CoAgK2H6 (P-3m1, trigonal), K_i^{0}, cell size N_atoms = 30 by AM05 -> theoretical largest spacing between adjacent energy levels near the Fermi level 1.411 eV, theoretical occupied-unoccupied gap 0.000 eV
NiPSe3 (C2/m, monoclinic), Ge_P, 1 in every 6 substituted by DFT-HSE06 (remark: not the ground state) -> theoretical largest spacing between adjacent energy levels near the Fermi level 1.262 eV, theoretical occupied-unoccupied gap 0.000 eV, total magnetic moment per cell 11 μ_B, largest local magnetic moment (spin contribution) 1.429 μ_B [observed: undoped NiPSe3 (C2/m): optical gap = 1.2 eV]
Pt3Rb2S4 (Fmmm, orthorhombic) by DFT-HSE06 -> theoretical largest spacing between adjacent energy levels near the Fermi level 2.425 eV, theoretical occupied-unoccupied gap 2.425 eV
Cd9Se3Te5S (P31m, trigonal), pair in the middle configuration by B1WC -> theoretical largest spacing between adjacent energy levels near the Fermi level 1.164 eV, theoretical occupied-unoccupied gap 1.164 eV
NbSe2IBr (P-1, triclinic) by r2SCANh -> theoretical largest spacing between adjacent energy levels near the Fermi level 1.770 eV, theoretical occupied-unoccupied gap 1.770 eV
TiInAg3Se4 (P-43m, cubic), Ag_Ti^{0}, cell size N_atoms = 36 by TASK -> theoretical largest spacing between adjacent energy levels near the Fermi level 0.885 eV, theoretical occupied-unoccupied gap 0.524 eV
PuNa5O6 (C2/m, monoclinic), Va_Na^{0} (site 2 of 3), cell size N_atoms = 36 by LDA+U -> theoretical largest spacing between adjacent energy levels near the Fermi level 1.987 eV, theoretical occupied-unoccupied gap 0.000 eV
ZrHf3S6Se2 (Pm, monoclinic), Va_Hf^{0} (site 3 of 3), cell size N_atoms = 24 by HSE06+D3(BJ) -> theoretical largest spacing between adjacent energy levels near the Fermi level 1.632 eV, theoretical occupied-unoccupied gap 1.632 eV
Pt2SnS4Se2 (P3m1, trigonal), Va_S^{0} (site 2 of 4), cell size N_atoms = 36 by HSE06+D3 -> theoretical largest spacing between adjacent energy levels near the Fermi level 0.366 eV, theoretical occupied-unoccupied gap 0.366 eV
hexagonal Li3Sb, Sb_i^{0}, biaxial ε∥ = +2.4% on (0001), 24 atoms/cell by PBEsol+D3(BJ) -> theoretical largest spacing between adjacent energy levels near the Fermi level 0.523 eV, theoretical occupied-unoccupied gap 0.000 eV [observed: Li3Sb (hexagonal, P63/mmc): band gap = 1.0 eV (n-type photocathode)]
Zn5Cd3Te8 (Cm, monoclinic) by DFT-HSE06 -> theoretical largest spacing between adjacent energy levels near the Fermi level 1.659 eV, theoretical occupied-unoccupied gap 1.659 eV
orthorhombic GeS (Pnma, orthorhombic) by DFT-r2SCAN -> theoretical largest spacing between adjacent energy levels near the Fermi level 1.300 eV, theoretical occupied-unoccupied gap 1.300 eV [observed: band gap = 1.8 eV (300 K)]
KAgSiF6 (P312), neutral K interstitial, 27-atom cell by DFT-HSE06 -> theoretical largest spacing between adjacent energy levels near the Fermi level 4.042 eV, theoretical occupied-unoccupied gap 0.000 eV
PdN2O6, Va_O^{0} (site 1 of 3) in a sheet, cell size N_atoms = 36 by DFT-HSE06 -> theoretical largest spacing between adjacent energy levels near the Fermi level 3.677 eV, theoretical occupied-unoccupied gap 3.677 eV
AlNaPH (P6_3mc, hexagonal) by DD-r2SCANH -> theoretical largest spacing between adjacent energy levels near the Fermi level 3.784 eV, theoretical occupied-unoccupied gap 3.784 eV
HgCdMg2Se4 (P3m1, trigonal), In_Cd, 1 in every 4 substituted by DFT-HSE06 -> theoretical largest spacing between adjacent energy levels near the Fermi level 1.109 eV, theoretical occupied-unoccupied gap 0.000 eV
CdAg2GeS4 (Pmn2_1, orthorhombic), Pb_Ge, 1 in every 4 substituted by DFT-PBEsol (remark: doubtful) -> theoretical largest spacing between adjacent energy levels near the Fermi level 0.370 eV [observed: undoped CdAg2GeS4 (orthorhombic): band gap = 2.32 eV]
GeBi2Te4 (R-3m, rhombohedral), Mg_Bi, 1 in every 8 substituted by r2SCAN+rVV10 -> theoretical largest spacing between adjacent energy levels near the Fermi level 0.969 eV, theoretical occupied-unoccupied gap 0.000 eV [observed: undoped GeBi2Te4 (R-3m): band gap = 0.2 eV]
Ag2SiSeTe2 (Cm, monoclinic), Ga_Si, 1 in every 6 substituted by DFT-r2SCAN -> theoretical largest spacing between adjacent energy levels near the Fermi level 0.647 eV, theoretical occupied-unoccupied gap 0.000 eV
m-ZrO2, Ge_O (3-fold site), 1 in every 16 substituted by DFT-HSE06 -> theoretical largest spacing between adjacent energy levels near the Fermi level 2.316 eV, theoretical occupied-unoccupied gap 1.711 eV [observed: undoped ZrO2 (monoclinic, P21/c): band gap = 5.83 eV (direct)]
CdMg4Te5 (Cm, monoclinic), Va_Mg^{0} (site 4 of 4), cell size N_atoms = 30 by DFT-r2SCAN -> theoretical largest spacing between adjacent energy levels near the Fermi level 2.137 eV, theoretical occupied-unoccupied gap 0.000 eV
AlAs by rVV10 -> theoretical largest spacing between adjacent energy levels near the Fermi level 1.441 eV, theoretical occupied-unoccupied gap 1.441 eV [observed: band gap = 2.16 eV (298 K)]
Cu2MgSiS4 (Pmn2_1, orthorhombic), Sr_Mg, 1 in every 4 substituted by DFT-HSE06 -> theoretical largest spacing between adjacent energy levels near the Fermi level 3.066 eV, theoretical occupied-unoccupied gap 3.066 eV [observed: undoped Cu2MgSiS4 (Pmn21): band gap = 3.2 eV (powder, UV/Vis/NIR diffuse reflectance)]
InRbCs2I4 (P2/m, monoclinic), S_I (next to 3 Cs, 1 In and 2 Rb), 1 in every 16 substituted by DSH (remark: doubtful) -> theoretical largest spacing between adjacent energy levels near the Fermi level 2.785 eV